| formula | space group | case | method | remark | result | observed |
|---|---|---|---|---|---|---|
| Ge1 S1 Se1 | - | two-dimensional structure | PBE | - | ΔE_f -0.1 eV atom⁻¹ | - |
| In3Al2BN6 | P31m | +0.5% uniaxial strain along [0001] | PBE | doubtful | ε_s 14 | - |
| Sn | Imma | -4.5% biaxial strain in the (001) plane | PBEsol | - | longest Sn bond length in the first coordination shell 3.444 Å; out-of-plane strain ε_⊥ for the (001) orientation 4.578 % | - |
| chalcopyrite NaPN2 | I-42d, tetragonal | (001) plane strained biaxially by -2.4% | GW (G0W0 from PBEsol) | - | calculated energy band gap 6.4 eV | - |
| orthorhombic Ag3 Al2 Cu2 Ni1 | Amm2, orthorhombic | - | PET-OMat-S (machine-learned potential) | - | compression modulus 117 GPa | - |
| hexagonal N8 Si3 Zr3 | P-6, hexagonal | - | PBEsol | - | m_e* 0.46 m_e | - |
| rock-salt tin selenide | - | - | r²SCAN | - | volume 27 Å^3/atom | volume = 27.27 Å³/atom (diffraction) |
| rhombohedral ordered Ga1.5Al0.5O3 | R3, rhombohedral | under uniaxial strain of +1.5% in the [0001] direction | PBEsol | - | avg. transverse strain ε_T -0.325 % | - |
| trigonal Ag1 Au3 In1 | P3m1, trigonal | (0001) plane strained biaxially by +1% | LAK | - | mean density of states in a window of roughly ±0.2 eV centred on E_F 0.298 states/eV per atom | - |
| tetragonal As2 Fe1 Ni1 Rb1 | I-4m2, tetragonal | with the lattice vectors of KNiFeAs2 | PBEsol | - | mean density of states in a window of roughly ±0.2 eV centred on E_F 0.500 states/eV per atom | - |
| GeSe (germanium selenide) | - | two-dimensional structure, ε_biax = -1.5% in plane | PBEsol | - | mean nearest-neighbor separation 2.507 Å; geometric thickness (center to center of the outermost atoms) 2.680 Å; min. Ge–1NN distance 2.507 Å; longest Ge bond length in the first coordination shell 2.667 Å | - |
| rhombohedral Mn3 Ru4 | R3, rhombohedral | at a pressure of 10 GPa | PBE | - | volume 12 Å^3/atom | - |